Computed values

- AgCuIn2 [P3m1]: r²SCAN DOS within ~0.2 eV of EF 0.334 states/eV per atom, orientationally averaged unscreened plasma frequency 8.115 eV, bare in-plane plasma frequency ωp,ab 8.254 eV, Drude plasma energy ħω_p along the c axis 7.830 eV, orientation-averaged ρλ product 9.342 10⁻¹⁶ Ω m², resistivity–mean free path product in the basal plane 9.022 10⁻¹⁶ Ω m²
- NiCuGa [P3m1], lattice parameters set to NiCuAl values: GGA-PBEsol DOS within ~0.2 eV of EF 0.560 states/eV per atom, mean carrier speed at the Fermi energy 4.791 10⁵ m/s, orientationally averaged unscreened plasma frequency 5.926 eV, bare in-plane plasma frequency ωp,ab 5.584 eV, Drude plasma energy ħω_p along the c axis 6.558 eV, orientation-averaged ρλ product 8.436 10⁻¹⁶ Ω m²
- B2 CaCd: GGA-PBEsol density ρ 4.722 g/cc, average nearest-neighbour interatomic distance 3.266 Å, unit-cell parameter a 3.771 Å, avg. NN distance at the Ca site (8 neighbors) 3.266 Å; vs observed: a = 3.83 Å (bcc)
- Co4GeSi3 [R3]: GGA-PBEsol Voigt–Reuss–Hill shear modulus 116.1 GPa, polycrystalline Young's modulus (Hill) 297.5 GPa, C11 382.0 GPa, C12 147.9 GPa, C13 148.8 GPa, C33 385.2 GPa
- antiperovskite Ni3CdN, +3% (001) biaxial strain: GGA-PBEsol density ρ 8.867 g/cc, average nearest-neighbour interatomic distance 2.062 Å, minimum first-shell coordination distance d_min of N 1.852 Å, maximum distance from N to its first-shell neighbors 1.955 Å, out-of-plane strain normal to (001) -2.454 %
- LiC [Immm], external pressure of 2 GPa: r²SCAN unit-cell parameter a 3.538 Å, b 4.775 Å, unit-cell parameter c 5.256 Å, density ρ 1.417 g/cc, average nearest-neighbour interatomic distance 1.708 Å, minimum first-shell coordination distance d_min of C 1.250 Å; vs observed: LiC (orthorhombic, Immm) at ambient pressure: density = 1.3 g/cm³; LiC (Immm): a = 3.652, b = 4.831, c = 5.434 Å (diffraction, on the paper's own axes)
- NaN3 [R-3m]: GGA-PBEsol (remark: without LO-TO splitting) ω_max(Γ) 2213 cm⁻¹
- orthorhombic SiS2: HSEsol theoretical direct gap Eg,dir 4.106 eV
- TaVN2 [Imm2]: GGA-PBEsol bulk modulus B 355 GPa
- KF [Fm-3m]: GGA-PBEsol bulk modulus B 34 GPa; vs observed: bulk modulus = 30.5 GPa (NaCl structure, 298 K, adiabatic)
- GaBP2 [P-4m2]: DFT-LDA (remark: without LO-TO splitting) ω_max(Γ) 678 cm⁻¹
- Ni3Si [Pm-3m]: GGA-PBEsol E_f -0.5 eV atom⁻¹; vs observed: formation enthalpy = -35.5 kcal/mol (298 K)
- GaAlN2 [P3m1], lattice parameters set to InAlN2 values: GGA-PBEsol hole effective mass mh* harmonically averaged over directions 0.454 m_e
- AlBP2 [P3m1], ε_[1-100] = -1.5%, uniaxial: HSE theoretical Eg 0.8 eV
- RbO3Cl [R3m]: B3LYP theoretical Eg 7.2 eV
- GaSb, ε_[001] = -2%, uniaxial: GGA-PBE volume 30 Å³/atom
- AlBPSb [P3m1]: r²SCAN lowest Γ-point phonon frequency excluding acoustic modes (imaginary reported as negative) 93.96 cm⁻¹
- alpha-LiAlO2, +0.8% (11-20) biaxial strain: HSE06@PBE theoretical Eg 8.2 eV
- WC-type TaN, external pressure of 3 GPa: GGA-PBEsol DOS within ~0.2 eV of EF 0.035 states/eV per atom
- CuRhAl2 [P4/mmm]: GGA-PBEsol intrinsic resistivity at 300 K 14 micro-ohm cm
- TiSnC2 [P-4m2]: PET-MAD-S 1.6 (machine-learned potential) (remark: without LO-TO splitting) ω_max(Γ) 618 cm⁻¹
- Mg2Ag2BiSb [P-4m2]: DFT-LDA DOS within ~0.4 eV of EF 0.184 states/eV per atom, energy relative to the composition-weighted average of MgAgSb and MgAgBi in their F-43m forms 2.510 meV/atom
- ZrPtGe [F-43m], +2% equibiaxial strain in (111), other strain components zero: GGA-PBEsol theoretical direct gap Eg,dir 1.568 eV
- Al4AsSb3 [P-4m2]: GW (G₀W₀@PBE) theoretical Eg 1.5 eV
- HfTaNbN3 [I4mm]: GGA-PBEsol volume 11 Å³/atom
- ZrSiC2 [R3m], ε_[0001] = +0.75%, uniaxial: GGA-PBE hole effective mass mh* harmonically averaged over directions 0.761 m_e
- hcp Cd, -1.5% (10-10) biaxial strain: r²SCAN mean carrier speed at the Fermi energy 13.67 10⁵ m/s, orientationally averaged unscreened plasma frequency 7.974 eV, orientation-averaged ρλ product 12.12 10⁻¹⁶ Ω m², mean in-plane normal stress in the tension-positive convention -1.671 GPa
- antifluorite Mg2Ge [Fm-3m]: GGA-PBEsol (remark: without LO-TO splitting) ω_max(Γ) 254 cm⁻¹
- RhCuAl [F-43m]: GGA-PBEsol bulk modulus B 152 GPa
- Li2PtCl6 [Fm-3m]: SCAN theoretical direct gap Eg,dir 1.954 eV
- Ag3Rh [P-6m2]: GGA-PBEsol density ρ 11.23 g/cc, average nearest-neighbour interatomic distance 2.783 Å, unit-cell parameter a 2.783 Å, unit-cell parameter c 9.405 Å, avg. NN distance at the Ag site (12 neighbors) 2.822 Å
- B2 CoGa [Pm-3m]: DFT-LDA volume 11 Å³/atom; vs observed: volume = 11.98 Å³/atom (diffraction)